According to SevenNet-l3i5 (machine-learned potential), CuBa2TeO6 (I4/mmm, No. 139) has a volume of 14.3 Å³ per atom. In the lab, CuBa2TeO6 (I4/m) shows a volume of 13.50 Å³/atom (diffraction).
According to r²SCAN, TaHfWMo (F-43m) has a calculated band gap Eg of 0.00 eV.
According to r²SCAN, NbYS4 (P2/c, No. 13) has a volume of 21.8 Å³ per atom.
At the evGW@r2SCAN level, TiAg3KSe4 (P-43m, No. 215) shows a calculated band gap Eg of 2.45 eV.
According to r2SCAN+D3(BJ)-ATM, Tl2PdO2 (Cmc21) has a formation energy per atom of -0.61 eV atom⁻¹.
According to r²SCAN, PdTiZr (P4/nmm, No. 129) (ε_biax = +1.6% in the (001) plane, all other strains zero) has a wavenumber of the lowest-lying optical phonon at the Brillouin zone centre (negative if imaginary) of 77.16 cm-1.
At the HSE06 level, NiSc2Sb (Amm2, No. 38) (in the Sc2NiAs lattice) shows an electronic DOS in a window of about ±0.2 eV centered on the Fermi energy of 0.377 states/eV per atom and an average Fermi velocity of 4.309 10⁵ m/s.
According to optB88-vdW, IrMgP (P-6m2, No. 187) (remark: doubtful) has an average Fermi velocity of 5.772 10⁵ m/s.
According to HSE06, AgLi3Ge2O6 (P21, No. 4) has a highest phonon frequency at q = 0 for the cell used in the calculation of 836.7 cm-1.
According to PBEsol, NiCo2YB (P4/mmm, No. 123) (in the YRh2NiB lattice) has an electronic DOS in a window of about ±0.2 eV centered on the Fermi energy of 0.274 states/eV per atom and a largest local spin magnetic moment μ_spin of 0.000 μB.
At the PET-OMat-S (machine-learned potential) level, BaC2N2Se2 (C2/c, No. 15) shows a bulk modulus K of 19 GPa.
According to HSE06, AuSr2O2F (R-3m, No. 166) has a calculated minimum direct band gap of 3.816 eV.